Simulation summary

[PBEsol on HSE06 bands with spin–orbit coupling] SnS (Cmc21): spherically averaged electron mobility μn (300 K) = 163.8 cm2/V·s, Tr(μh)/3 at room temperature = 230.7 cm2/V·s [experiment: SnS (Pnma): hole mobility = 90 cm²/(V s) (295 K); SnS (orthorhombic, Pnma): electron mobility = 13 cm²/(V s)]
[PBEsol on HSE06 bands with spin–orbit coupling] half-Heusler ZnLiP, (111) in-plane biaxial strain of -2%: spherically averaged electron mobility μn (300 K) = 262.9 cm2/V·s, average in-plane electron mobility at room temperature (strain plane) = 264.1 cm2/V·s, out-of-plane electron mobility at room temperature under in-plane strain = 260.4 cm2/V·s, Tr(μh)/3 at room temperature = 182.1 cm2/V·s, μp (∥ strained plane, avg., 300 K) = 231.4 cm2/V·s, hole mobility perpendicular to the strained plane at room temperature = 83.64 cm2/V·s [experiment: unstrained ZnLiP (F-43m): electron mobility = 5.7 cm²/(V s), hole mobility = 25 cm²/(V s) (295 K, Hall mobility, van der Pauw Hall effect)]
[PBEsol on HSE06 bands with spin–orbit coupling] rutile SnO2 (P42/mnm), +1.5% shear strain between [100] and [001]: spherically averaged electron mobility μn (300 K) = 375.4 cm2/V·s [experiment: unstrained SnO2 (rutile, P42/mnm): electron mobility = 250 cm²/(V s)]
[PBEsol on HSE06 bands with spin–orbit coupling] Zr3N4 (C2/m): spherically averaged electron mobility μn (300 K) = 80.59 cm2/V·s, Tr(μh)/3 at room temperature = 86.07 cm2/V·s
[PBEsol on HSE06 bands with spin–orbit coupling] Si2CGe (I-42d): spherically averaged electron mobility μn (300 K) = 1942 cm2/V·s, electron mobility perpendicular to the c axis at room temperature = 2736 cm2/V·s, c-axis electron mobility at room temperature = 355.6 cm2/V·s, Tr(μh)/3 at room temperature = 70.08 cm2/V·s, hole mobility perpendicular to the c axis at room temperature = 69.89 cm2/V·s, μh along c at room temperature = 70.46 cm2/V·s
[PBEsol on HSE06 bands with spin–orbit coupling] ZnTe (P6422), -1.6% axial strain in the [1-100] direction: spherically averaged electron mobility μn (300 K) = 1134 cm2/V·s, electron mobility along the stress direction at room temperature = 1005 cm2/V·s, μn (⊥ stress, avg., 300 K) = 1198 cm2/V·s, Tr(μh)/3 at room temperature = 146.0 cm2/V·s, μh along the stress axis at room temperature = 50.72 cm2/V·s, average μh normal to the stress axis at room temperature = 193.7 cm2/V·s [experiment: unstrained ZnTe (F-43m): hole mobility = 100 cm²/(V s) (298 K); unstrained ZnTe (zincblende, F-43m): electron mobility = 340 cm²/(V s) (300 K)]
[PBEsol on HSE06 bands with spin–orbit coupling] TiAuGa (F-43m), -3.6% biaxial strain in the (001) plane: spherically averaged electron mobility μn (300 K) = 228.6 cm2/V·s, average in-plane electron mobility at room temperature (strain plane) = 224.0 cm2/V·s, out-of-plane electron mobility at room temperature under in-plane strain = 237.8 cm2/V·s, Tr(μh)/3 at room temperature = 127.1 cm2/V·s, μp (∥ strained plane, avg., 300 K) = 160.1 cm2/V·s, hole mobility perpendicular to the strained plane at room temperature = 61.09 cm2/V·s
[PBEsol on HSE06 bands with spin–orbit coupling] Si5Sn (I-4m2) (remark: doubtful): spherically averaged electron mobility μn (300 K) = 800.2 cm2/V·s, electron mobility perpendicular to the c axis at room temperature = 1152 cm2/V·s, c-axis electron mobility at room temperature = 96.95 cm2/V·s, Tr(μh)/3 at room temperature = 4186 cm2/V·s, μh along c at room temperature = 3902 cm2/V·s
[PBEsol on HSE06 bands with spin–orbit coupling] chalcopyrite ZnSiP2: spherically averaged electron mobility μn (300 K) = 601.1 cm2/V·s, electron mobility perpendicular to the c axis at room temperature = 765.1 cm2/V·s, c-axis electron mobility at room temperature = 273.2 cm2/V·s, average in-plane electron mobility at room temperature (strain plane) = 765.1 cm2/V·s, out-of-plane electron mobility at room temperature under in-plane strain = 273.2 cm2/V·s [experiment: electron mobility = 100 cm²/(V s) (chalcopyrite), electron mobility = 100 cm²/(V s) (n-type, 1e17-1e18 cm-3)]
[PBEsol on HSE06 bands with spin–orbit coupling] BeMg3N2O (P4/mmm): spherically averaged electron mobility μn (300 K) = 361.3 cm2/V·s, electron mobility perpendicular to the c axis at room temperature = 397.4 cm2/V·s, c-axis electron mobility at room temperature = 289.0 cm2/V·s
[PBEsol on HSE06 bands with spin–orbit coupling] InAlAsSb (Pmm2): spherically averaged electron mobility μn (300 K) = 3717 cm2/V·s, Tr(μh)/3 at room temperature = 661.1 cm2/V·s
[PBEsol on HSE06 bands with spin–orbit coupling] wurtzite GaN (P63mc), +2.4% uniaxial strain along [11-20]: spherically averaged electron mobility μn (300 K) = 1751 cm2/V·s, electron mobility along the stress direction at room temperature = 1863 cm2/V·s, μn (⊥ stress, avg., 300 K) = 1694 cm2/V·s, Tr(μh)/3 at room temperature = 97.52 cm2/V·s, μh along the stress axis at room temperature = 58.49 cm2/V·s, average μh normal to the stress axis at room temperature = 117.0 cm2/V·s [experiment: unstrained GaN (P63mc): electron mobility = 1000 cm²/(V s) (bulk); unstrained GaN (hexagonal, P63mc): hole mobility = 10 cm²/(V s) (300 K)]